Calculated properties

Measurements on undoped Pb3O4 (P42/mbc) find a band gap of 2.1 eV (diffuse reflectance spectroscopy). DFT-HSE06 predicts that the point defect Ti$_\text{Pb}$ (3-fold site) in tetragonal Pb$_3$O$_4$ (red lead) (space group P4$_2$/mbc, #135) (1 out of 12) has a calculated largest eigenvalue gap in the neighborhood of the Fermi level of 2.467 eV and a calculated energy gap between occupied and unoccupied states of 2.467 eV.

DFT-HSE06 predicts that F4InSc (space group P-1) has a calculated largest eigenvalue gap in the neighborhood of the Fermi level of 3.839 eV and a calculated energy gap between occupied and unoccupied states of 3.839 eV.

DFT-HSE06 predicts that the point defect Au$_\text{Si}$ in cubic perovskite strontium metasilicate (1 out of 8) has a calculated largest eigenvalue gap in the neighborhood of the Fermi level of 2.874 eV, a calculated energy gap between occupied and unoccupied states of 0.875 eV, a net spin magnetic moment per cell of 1 Bohr magnetons and a highest spin magnetic moment among all atomic sites of 0.471 Bohr magnetons.

Experimentally, In2Ga3N5 (alloy, P63mc) has a band gap of 2.05 eV (film, optical transmission). mBJ predicts that a neutral Ga-on-In antisite in In2Ga3N5 (space group Imm2) (30-atom cell) has a calculated largest eigenvalue gap in the neighborhood of the Fermi level of 1.730 eV and a calculated energy gap between occupied and unoccupied states of 1.730 eV.

DFT-HSE06 predicts that the point defect Ta$_\text{Cr}$ (site 1 of 2) in monoclinic Cr$_3$Mn$_3$O$_8$ (space group C2/m, #12) (1 out of 6) (remark: not the ground state) has a calculated largest eigenvalue gap in the neighborhood of the Fermi level of 1.802 eV, a calculated energy gap between occupied and unoccupied states of 1.802 eV, a net spin magnetic moment per cell of 45 Bohr magnetons and a highest spin magnetic moment among all atomic sites of 4.359 Bohr magnetons.

DFT-HSE06 gives orthorhombic Ag$_2$O$_3$ (silver(III) oxide) (space group Fdd2, #43) a calculated largest eigenvalue gap in the neighborhood of the Fermi level of 1.779 eV and a calculated energy gap between occupied and unoccupied states of 1.779 eV.

HSE12+SOC predicts that the point defect Co$_\text{Al}$ (site 3 of 3) in tetragonal Sc$_2$GaAl$_3$N$_6$ (space group P4mm, #99) (1 out of 12) has a calculated largest eigenvalue gap in the neighborhood of the Fermi level of 2.254 eV and a calculated energy gap between occupied and unoccupied states of 2.254 eV.

HSEsol predicts that the point defect Bi$_\text{La}$ in a sheet of LaFI$_2$ (1 out of 9) has a calculated largest eigenvalue gap in the neighborhood of the Fermi level of 3.776 eV and a calculated energy gap between occupied and unoccupied states of 3.776 eV.

mBEEF gives the point defect Sn$_\text{Bi}$ in rhombohedral Mg$_2$ScBiO$_6$ (space group R3, #146) (1 out of 4) a calculated largest eigenvalue gap in the neighborhood of the Fermi level of 2.445 eV and a calculated energy gap between occupied and unoccupied states of 0.000 eV.

In the lab, MgZn2O3 (alloy, P63mc) shows a band gap of 3.99 eV (film, optical transmission). GW (G₀W₀@HSE06) predicts that the point defect Cd$_\text{Zn}$ (site 2 of 2) in monoclinic MgZn$_2$O$_3$ (space group P2$_1$/m, #11) (1 out of 8) has a calculated largest eigenvalue gap in the neighborhood of the Fermi level of 3.941 eV and a calculated energy gap between occupied and unoccupied states of 3.941 eV.

DFT-PBEsol gives the point defect Mo$_\text{Mg}$ in rhombohedral MgCN$_2$ (magnesium cyanamide) (space group R$\bar{3}$m, #166) (1 out of 13) a calculated largest eigenvalue gap in the neighborhood of the Fermi level of 1.775 eV and a calculated energy gap between occupied and unoccupied states of 0.000 eV.

DFT-HSE06 predicts that the point defect Ge$_\text{Al}$ in monoclinic Zn$_3$GaAlN$_4$ (space group Cc, #9) (16.7% Ge doping) has a calculated largest eigenvalue gap in the neighborhood of the Fermi level of 1.743 eV and a calculated energy gap between occupied and unoccupied states of 0.000 eV.

DFT-HSE06 predicts that the point defect Na$_\text{K}$ in monoclinic Rb$_3$KAg$_2$Sb$_2$ (space group Pm, #6) (1 out of 4) has a calculated largest eigenvalue gap in the neighborhood of the Fermi level of 1.609 eV and a calculated energy gap between occupied and unoccupied states of 1.609 eV.

Measurements on undoped ZnS (phase not stated) find a band gap of 3.68 eV (300 K). N12-SX predicts that the point defect Ge$_\text{Zn}$ (site 2 of 8) in trigonal ZnS (zinc sulfide) (space group P3m1, #156) (4.17% Ge doping) has a calculated largest eigenvalue gap in the neighborhood of the Fermi level of 2.314 eV and a calculated energy gap between occupied and unoccupied states of 2.314 eV.

In the lab, Ga2AlN3 (alloy, P63mc) shows a band gap of 4.09 eV (film, photoluminescence peak). DD-RSH-CAM gives the point defect In$_\text{Ga}$ (site 1 of 2) in trigonal Ga$_2$AlN$_3$ (space group P31m, #157) (1 out of 12) a calculated largest eigenvalue gap in the neighborhood of the Fermi level of 4.274 eV and a calculated energy gap between occupied and unoccupied states of 4.274 eV.

PBE0-1/3 predicts that rhombohedral Cd$_3$Zn$_4$S$_3$Te$_4$ (space group R3m, #160) has a calculated largest eigenvalue gap in the neighborhood of the Fermi level of 1.949 eV and a calculated energy gap between occupied and unoccupied states of 1.949 eV.

DFT-HSE06 gives the point defect Al$_\text{Ga}$ (next to 3 As and 1 P) in orthorhombic Ga$_7$P$_4$As$_3$ (space group Imm2, #44) (1 out of 14) a calculated largest eigenvalue gap in the neighborhood of the Fermi level of 1.992 eV and a calculated energy gap between occupied and unoccupied states of 1.992 eV.

DFT-HSE06 gives the neutral point defect As$_\text{Ga}$ (site 3 of 7) in monoclinic Ga$_7$AlAs$_8$ (space group Cm, #8) (periodic cell with 48 atoms) a calculated largest eigenvalue gap in the neighborhood of the Fermi level of 0.417 eV, a calculated energy gap between occupied and unoccupied states of 0.417 eV, a net spin magnetic moment per cell of 0.000 Bohr magnetons and a highest spin magnetic moment among all atomic sites of 0.000 Bohr magnetons.

In the lab, CdS (P63mc) shows a band gap of 2.42 eV. HSEsol predicts that hexagonal cadmium sulfide has a calculated largest eigenvalue gap in the neighborhood of the Fermi level of 2.098 eV and a calculated energy gap between occupied and unoccupied states of 2.098 eV.

HSE06+D3(BJ) gives a neutral In vacancy (site 2 of 7) in In7GaSe4S4 (space group P1) (32-atom cell) a calculated largest eigenvalue gap in the neighborhood of the Fermi level of 0.963 eV, a calculated energy gap between occupied and unoccupied states of 0.000 eV and a highest spin magnetic moment among all atomic sites of 0.199 Bohr magnetons.

B3PW91 predicts that the point defect Cd$_\text{In}$ in orthorhombic InAl$_3$N$_4$ (space group Cmmm, #65) (1 out of 4) (remark: doubtful: the k-mesh, or the interpolation on it, may be too coarse) has a calculated largest eigenvalue gap in the neighborhood of the Fermi level of 3.153 eV, a net spin magnetic moment per cell of 0.997 Bohr magnetons and a highest spin magnetic moment among all atomic sites of 0.121 Bohr magnetons.

Experiment gives undoped BaO (Fm-3m) a band gap of 3.8 eV. DD-r2SCANH gives Ce substituting for Ba in rock-salt BaO (space group Fm-3m) (6.25% Ce) (remark: doubtful: the moment doesn't fit the electron count, so bands are partly filled on this k-mesh) a calculated largest eigenvalue gap in the neighborhood of the Fermi level of 2.416 eV, a calculated energy gap between occupied and unoccupied states of 0.000 eV, a net spin magnetic moment per cell of 1.25 Bohr magnetons and a highest spin magnetic moment among all atomic sites of 0.957 Bohr magnetons.

DFT-HSE06 gives I substituting for Te (site 3 of 4) in CsTe4 (space group P21/c) (1 in 32) a calculated largest eigenvalue gap in the neighborhood of the Fermi level of 0.836 eV and a calculated energy gap between occupied and unoccupied states of 0.000 eV.

CAM-B3LYP gives the point defect Ti$_\text{Bi}$ (site 2 of 2) in orthorhombic Ca$_2$Bi$_2$O$_7$ (space group Imma, #74) (1 out of 8) (remark: doubtful) a calculated largest eigenvalue gap in the neighborhood of the Fermi level of 2.990 eV.

DFT-HSE06 predicts that the neutral point defect V$_\text{As}$ (site 1 of 2) in orthorhombic In$_2$Al$_2$PAs$_3$ (space group Amm2, #38) (periodic cell with 32 atoms) has a calculated largest eigenvalue gap in the neighborhood of the Fermi level of 1.071 eV and a calculated energy gap between occupied and unoccupied states of 0.000 eV.

DFT-HSE06 predicts that the neutral point defect V$_\text{Hg}$ in monoclinic CdHg$_2$S$_3$ (space group Cm, #8) (periodic cell with 30 atoms) has a calculated largest eigenvalue gap in the neighborhood of the Fermi level of 1.181 eV and a calculated energy gap between occupied and unoccupied states of 0.000 eV.

DFT-HSE06 predicts that the point defect Ge$_\text{Ga}$ in a sheet of GaAlSe$_3$ (1 out of 6) has a calculated largest eigenvalue gap in the neighborhood of the Fermi level of 0.965 eV, a calculated energy gap between occupied and unoccupied states of 0.888 eV, a net spin magnetic moment per cell of 1 Bohr magnetons and a highest spin magnetic moment among all atomic sites of 0.216 Bohr magnetons.

EV93 gives the neutral point defect C$_\text{Ge}$ (site 3 of 3) in triclinic Si$_6$CGe$_5$ (space group P1, #1) (periodic cell with 36 atoms) a calculated largest eigenvalue gap in the neighborhood of the Fermi level of 0.656 eV and a calculated energy gap between occupied and unoccupied states of 0.656 eV.

HSE03 gives the neutral point defect V$_\text{H}$ (site 1 of 2) in orthorhombic ZnP$_2$O$_4$H$_4$ (space group Pmma, #51) (periodic cell with 44 atoms) a calculated largest eigenvalue gap in the neighborhood of the Fermi level of 2.623 eV, a calculated energy gap between occupied and unoccupied states of 2.623 eV, a net spin magnetic moment per cell of 1 Bohr magnetons and a highest spin magnetic moment among all atomic sites of 0.106 Bohr magnetons.

DFT-r2SCAN predicts that Ga substituting for Cd (site 2 of 3) in Cd3Zn2S5 (space group Cm) (1 in 9) has a calculated largest eigenvalue gap in the neighborhood of the Fermi level of 1.545 eV and a calculated energy gap between occupied and unoccupied states of 0.000 eV.

Measurements on undoped CeO2 (fluorite, Fm-3m) find a band gap of 3.2 eV (single crystal, UV-visible absorption). DFT-PBEsol predicts that the point defect Lu$_\text{Ce}$ in ceria (CeO$_2$) (space group Fm$\bar{3}$m, #225) (1 out of 16) has a calculated largest eigenvalue gap in the neighborhood of the Fermi level of 1.958 eV and a calculated energy gap between occupied and unoccupied states of 0.000 eV.

When undoped MgGeO3 (Pbca) is measured, the optical gap is 5.68 eV (polycrystal, 295 K, diffuse reflectance). DFT-HSE06 gives the point defect Lu$_\text{Mg}$ in post-perovskite magnesium metagermanate (space group Cmcm, #63) (1 out of 6) a calculated largest eigenvalue gap in the neighborhood of the Fermi level of 3.965 eV and a calculated energy gap between occupied and unoccupied states of 0.000 eV.